Simulation summary

When a neutral N interstitial in Mg4InSb (R-3m) (24-atom cell, from the pure elements) is calculated with PET-OMat-S (machine-learned potential), the ΔE_f is -0.14 eV. We ran GGA-PBEsol on ordered Ga0.5In1.5O3 (No. 146) and found that its static ε_r is 13.8. When a (010) film of CrMnAs2 (about 12 Å thick (on the ordered crystal's own axes), with Mo for the outermost Cr) is calculated with GGA-PBE, the E_vac − E_F is 3.62 eV. We ran rev-vdW-DF2 on a two-dimensional crystal of ZnTiAs2S8 (No. 5) (thickness 1 layer) and found that its calculated band gap E_g is 0.37 eV. When Cd4Ca4As3PCl4 (No. 187) is calculated with PBE+D4, the V/N is 28.2 Å^3/atom. We ran GGA-PBEsol on SiGe5 (P21) and found that its calculated band gap E_g is 0.51 eV. When GaB6As (No. 5) is calculated with GGA-PBE, the average DOS within approximately ±0.4 eV of the Fermi level is 0.151 states/eV per atom. As measured, bulk BP (F-43m) has a band gap of 2.0 eV (300 K). When the (110) facet of zinc-blende boron phosphide (No. 216) (thickness t = 6.4 Å) is calculated with HSE, the calculated band gap E_g is 1.45 eV. We ran rev-vdW-DF2 on a sheet of HfSiTe (under +0.5% of biaxial strain in its plane) (remark: doubtful) and found that its E_vac − E_F is 4.65 eV. We ran GGA-PBE on a neutral missing Nb atom (v_Nb) (10-fold site) in Nb2MnCoSb2 (No. 160) (24-atom supercell) and found that its total magnetization of the cell is 5 μB and its maximum local spin moment is 1.831 μB. We ran LAK on the (11-20) facet of ordered Cd0.5Hg0.5Te (No. 160) (thickness t = 4.6 Å) (remark: doubtful: it includes the strain energy of another functional's geometry) and found that its surface energy per unit area is 0.16 J/m2. When MgZnO2 (R-3m) is calculated with MACE-MPA-0 (machine-learned potential), the ΔE_f is -2.13 eV per atom. We ran r²SCAN on In2AlAs2Sb (Imm2) and found that its V/N is 28.7 Å^3/atom. When Cr3Te4 (C2/m) is measured, the ordered moment is 2.68 μB (monoclinic, single crystal, for Cr, 3 K, field-dependent magnetization M(H)). When Cr3Te4 (No. 12) is calculated with GGA-PBE, the average DOS within approximately ±0.2 eV of the Fermi level is 0.345 states/eV per atom, the DOS spin polarization near E_F is 65.53 % and the maximum local spin moment is 3.753 μB. We ran GGA-PBE on a neutral missing Y atom (v_Y) (site 3 of 3) in Y3Sc2GaN6 (No. 156) (36-atom supercell) (remark: doubtful: the moment doesn't fit the electron count, so bands are partly filled on this k-mesh) and found that its calculated max. energy gap near E_F is 0.955 eV and its calculated gap between the highest occupied and lowest unoccupied levels is 0.000 eV. When K on the Cs site (K_Cs) in CsHg2 (No. 227) (1 out of 8) is calculated with optB88-vdW (remark: doubtful), the average DOS within approximately ±0.4 eV of the Fermi level is 0.582 states/eV per atom.